Simulation summary

- BaNi₄O₈ (space group #166): a Pourbaix diagram (r2SCAN+U, with tabulated energies of ions and oxides) max. dissolved or volatilized atom fraction (O and H not counted, pH 0, E = 1.23 to 1.8 V) 100 %, volume of oxygen-bearing solid products relative to the original volume at the maximum Pourbaix decomposition energy (pH 0, 1.23 to 1.8 V) 0.0, maximum Pourbaix decomposition energy at pH 0 from 1.23 to 1.8 V 0.47 eV atom⁻¹
- Mn₅O₉ (space group #12): r2SCAN+U formation enthalpy -1.85 eV atom⁻¹
- CsFeTi₂Te₂ (space group #123): DFT (r2SCAN) (remark: the magnetic order is undecided) total magnetic moment per atom 0.07 Bohr magnetons per atom
- Na₂PtO₃ (space group #70): DFT (r2SCAN) total magnetic moment per atom 0.00 Bohr magnetons per atom
- YBeScO₄ (space group #62), compare: mixture: DFT-LDA volume in the local-density approximation 11.18 Å^3/atom, E_form calculated within the LDA -3.662 eV atom⁻¹
- YAlWO₆ (space group #149): DFT (r2SCAN) mean LO-phonon energy ELO 73 meV
- TlGa2F7 (space group I4/mmm): DFT (r2SCAN) theoretical density 6.42 g cm⁻³, E_hull (compound itself excluded from the hull) 211 meV per atom, cohesive energy per atom 3.89 eV atom⁻¹
- Rb2MoBr6 (space group Fm-3m): r2SCAN+U+rVV10 theoretical density 4.34 g cm⁻³, E_hull (compound itself excluded from the hull) 3 meV per atom
- SnVF8 (space group Cmmm): r2SCAN+rVV10 (remark: the magnetic order is undecided) total magnetic moment per atom 0.10 Bohr magnetons per atom
- LiCa₇ (space group #229): DFT (r2SCAN) formation enthalpy 0.05 eV atom⁻¹
- YAuO₂ (space group #166): hybrid DFT (HSE06) formation enthalpy -2.33 eV atom⁻¹
- KDy₂NiO₅ (space group #12): DFT (r2SCAN) theoretical density 7.15 g cm⁻³, E_hull (compound itself excluded from the hull) 27 meV per atom, DOS at EF 0.05 per eV per atom
- ordered PBr₀.₅Cl₃.₅ (space group #8): r2SCAN+D4 formation enthalpy -0.73 eV atom⁻¹
- NaGdSiS₄ (space group #19): DFT (r2SCAN) formation enthalpy -1.54 eV atom⁻¹
- orthorhombic CZSiS: DFT (PBE) computed direct gap Eg^dir 1.23 eV [expt.: smallest direct gap 3.32 eV (wurtz-stannite, 300 K)]
- GdPtZn₂Ga₂ (space group #63): r2SCAN+rVV10 max. atomic moment 7.09 Bohr magnetons, magnetization 0.00 T, abs((N_↑ − N_↓)/(N_↑ + N_↓)) at EF 0.0 %, energy of the lowest non-ferromagnetic order relative to the ferromagnetic state -9.9 meV per magnetic atom
- CsSnBSe3 (space group R3): hybrid DFT (HSE06) computed direct gap Eg^dir 2.01 eV
- BaLu₂O₄ (space group #63): hybrid DFT (HSE06) computed direct gap Eg^dir 4.43 eV
- Ca₃YBN₄ (space group #12): DFT (r2SCAN) formation enthalpy -1.41 eV atom⁻¹
- Li₃Y₃Sb₄ (space group #220): DFT (r2SCAN) total magnetic moment per atom 0.00 Bohr magnetons per atom
- OsGa₂ (space group #70): DFT (r2SCAN) theoretical density 12.91 g cm⁻³, cohesive energy per atom 4.80 eV atom⁻¹
- LiThGeF₇ (space group #1): hybrid DFT (HSE06) computed direct gap Eg^dir 6.28 eV
- AgPbAuO₂ (space group #15): r2SCAN+rVV10 K0 61 GPa
- YNi₂Be₃ (space group #191): DFT (r2SCAN) formation enthalpy -0.33 eV atom⁻¹
- BaSiB₂O₆ (space group #1): DFT (r2SCAN) K0 79 GPa
- Ca₂La₂Cu₄O₉ (space group #12): r2SCAN+rVV10 total magnetic moment per atom 0.00 Bohr magnetons per atom
- RbBiMgPdO₆ (space group #149): hybrid DFT (HSE06) computed direct gap Eg^dir 3.85 eV
- Nb₉Se (space group #129), spin-unpolarized: r2SCAN+rVV10 volume per atom 18.2 Å^3/atom
- U₃Rh₄Ge₄ (space group #71): DFT (r2SCAN) max. atomic moment 2.28 Bohr magnetons, magnetization 0.00 T, abs((N_↑ − N_↓)/(N_↑ + N_↓)) at EF 0.0 %, energy of the lowest non-ferromagnetic order relative to the ferromagnetic state -18 meV per magnetic atom
- TlBr2 (space group I41/a): r2SCAN+rVV10 volume per atom 35.2 Å^3/atom [expt.: TlBr2 (Pnna): volume 36.14 Å³/atom (diffraction)]
- Al₂O₂ClF (space group #4): r2SCAN+rVV10 modulus of rigidity (G) 13 GPa, Young's modulus 33 GPa
- CeFe₂B₂C (space group #139): DFT (r2SCAN) total magnetic moment per atom 0.00 Bohr magnetons per atom